When Ni₅Ti in Cmmm is calculated with PET-OMat-S (machine-learned potential), the lowest optical phonon at the zone centre (negative if imaginary) is 173.0 cm⁻¹.

When SrCaAgSb in F-43m is calculated with DFT-r2SCAN, the lowest optical phonon at the zone centre (negative if imaginary) is 63.36 cm⁻¹.

We ran PET-OMAD-S (machine-learned potential) on C₂GaMo₃ in P6₃/mmc and found that its lowest optical phonon at the zone centre (negative if imaginary) is 56.50 cm⁻¹.

When cadmium bromide in P3m1 is calculated with PET-OMAD-S+D3(BJ) (machine-learned potential), the lowest optical phonon at the zone centre (negative if imaginary) is 19.92 cm⁻¹.

When BiFK₂O₃ in I4mm is calculated with SevenNet-0 (machine-learned potential), the lowest optical phonon at the zone centre (negative if imaginary) is 93.71 cm⁻¹.

When Cd3PbSe4 in Pmmm is calculated with DFT-HSE06, the lowest optical phonon at the zone centre (negative if imaginary) is -38.51 cm⁻¹.

We ran DFT-r2SCAN on MgZn5S4Se2 in P3m1 (-2% biaxial strain in the (0001) plane) and found that its lowest optical phonon at the zone centre (negative if imaginary) is 34.81 cm⁻¹, its mean electronic relative permittivity is 5.401, its long-wavelength refractive index (mean over directions) is 2.324 and its birefringence (extraordinary less ordinary index) is 0.025.

When GaAl2N3 in I-4m2 is calculated with DFT-PBEsol, the lowest optical phonon at the zone centre (negative if imaginary) is 210.1 cm⁻¹, the mean electronic relative permittivity is 4.993, the long-wavelength refractive index (mean over directions) is 2.235 and the birefringence (extraordinary less ordinary index) is -0.003. Measurements on GaAl2N3 (alloy, P63mc) find a refractive index of 2.174 (film, in the basal plane, prism coupling at 632.8 nm).